{"formula": "ordered ZrS1.5Te0.5", "sg": "P3m1, trigonal", "xc": "vdW-DF-C09", "remark": "without LO-TO splitting", "ω_max(Γ) [cm-1]": 335}
{"formula": "elemental bromine", "sg": "I4/m, tetragonal", "xc": "HISS", "theoretical minimum direct band gap [eV]": 3.494}
{"formula": "Zn3BeSe4", "sg": "P3m1, trigonal", "xc": "r²SCAN", "lowest optical phonon frequency at Γ (imaginary shown as negative) [cm-1]": 46.73, "average κL at 300 K [W/(m·K)]": 14.51, "in-plane (⊥ c) lattice thermal conductivity at 300 K [W/(m·K)]": 15.54, "κph ∥ c at 300 K [W/(m·K)]": 12.44, "average κL at 300 K (isotopically pure) [W/(m·K)]": 15.22}
{"formula": "AlCuCOCl4", "sg": "P-1, triclinic", "case": "uniaxial [100] strain of -1%", "xc": "r2SCAN+D4", "strain-induced change in total energy [meV atom⁻¹]": 0.119, "axial stress under uniaxial loading (tensile positive) [GPa]": -0.171}
{"formula": "ordered Cd0.5Hg0.5S", "sg": "R3m, rhombohedral", "case": "P = 1.5 GPa", "xc": "r²SCAN", "lowest optical phonon frequency at Γ (imaginary shown as negative) [cm-1]": 18.38}
{"formula": "barium sulphate", "sg": "I4_1/amd, tetragonal", "xc": "GGA-PBEsol", "ΔEf [eV/atom]": -2.3, "lab value": "BaSO4 (Pnma): formation enthalpy = -1446 kJ/mol (298 K)"}
{"formula": "MgZn4Se5", "sg": "R3m", "xc": "LDA", "remark": "doubtful: it includes the strain energy of another functional's geometry", "ΔEf [eV/atom]": -0.7}
{"formula": "Y2SiGeO7", "sg": "P2_1/m, monoclinic", "xc": "r2SCAN+D3(BJ)-ATM", "mean atomic volume [Å^3/atom]": 13}
{"formula": "TlGa3Al2As6", "sg": "P3m1", "xc": "GGA-PBEsol", "ΔEf [eV/atom]": -0.2}
{"formula": "CdSiBr6", "sg": "R-3, rhombohedral", "xc": "r²SCAN", "low-frequency dielectric constant": 16}
{"formula": "boron monosulfide", "sg": "Fmm2, orthorhombic", "xc": "r2SCAN+D3(BJ)", "remark": "without LO-TO splitting", "ω_max(Γ) [cm-1]": 1014, "lab value": "BS (rhombohedral layered r-BS, R-3m): highest zone-centre phonon = 1041 cm⁻¹ (powder, Raman scattering)"}
{"formula": "GaCa3O", "sg": "Pm-3m, cubic", "case": "biaxially strained by +1.6% in the (001) plane, cell otherwise fixed", "xc": "MACE-MPA-0 (machine-learned potential)", "lowest optical phonon frequency at Γ (imaginary shown as negative) [cm-1]": 88.43}
{"formula": "SnIn2S", "sg": "I-42d, tetragonal", "xc": "mBEEF", "ΔEf [eV/atom]": -0.3}
{"formula": "hexagonal InFeO3", "sg": "P63/mmc", "case": "at 9 GPa", "xc": "WC", "remark": "not the ground state", "density of states within about 0.2 eV of the Fermi energy [states/eV per atom]": 0.560, "spin polarization P close to the Fermi level [%]": 34.43, "maximum atom-resolved spin moment [μ_B]": 3.709}
{"formula": "AlLiRbCsH6", "sg": "P3m1, trigonal", "xc": "TASK", "electron effective mass [m0]": 0.49}
{"formula": "Zn2Pt6N", "sg": "Fm-3m, cubic", "xc": "PET-OMat-S (machine-learned potential)", "B0 [GPa]": 202}
{"formula": "columbium", "case": "uniaxial [001] strain of -1.5%", "xc": "PET-MAD-S 1.6 (machine-learned potential)", "strain-induced change in total energy [meV atom⁻¹]": 1.117, "axial stress under uniaxial loading (tensile positive) [GPa]": -1.232}
{"formula": "SnSi5", "sg": "P3m1, trigonal", "xc": "optB88-vdW", "remark": "doubtful: the gap is so narrow that the bands may be crossed or inverted", "theoretical minimum direct band gap [eV]": 0.337}
{"formula": "Zr2ScAg", "sg": "Pmm2, orthorhombic", "xc": "GGA-PBEsol", "ΔEf [eV/atom]": -0.1}
{"formula": "BaRh2Ge2", "sg": "I4/mmm", "xc": "HSE", "density of states within about 0.2 eV of the Fermi energy [states/eV per atom]": 0.200}
{"formula": "CuPdSi2", "sg": "P4/mmm, tetragonal", "xc": "MACE-MPA-0 (machine-learned potential)", "remark": "without LO-TO splitting", "ω_max(Γ) [cm-1]": 228}
{"formula": "ordered NaSn0.5Ge0.5Cl3", "sg": "R3, rhombohedral", "case": "uniaxial [1-100] strain of -1%", "xc": "GGA-PBEsol", "theoretical E_gap [eV]": 2.8}
{"formula": "chalcostibite CuSbS2", "sg": "Pnma", "case": "at 2 GPa", "xc": "HSE", "theoretical E_gap [eV]": 1.6, "lab value": "CuSbS2 (Pnma) at ambient pressure: band gap = 1.5 eV"}
{"formula": "NiRuLaP2", "sg": "I-4m2, tetragonal", "xc": "GGA-PBEsol", "crystal density [g/cm3]": 7.264, "average nearest-neighbor distance [Å]": 2.452, "cell length a [Å]": 3.782, "lattice constant c [Å]": 11.53, "average distance from the Ru site to its 4 nearest neighbors [Å]": 2.287}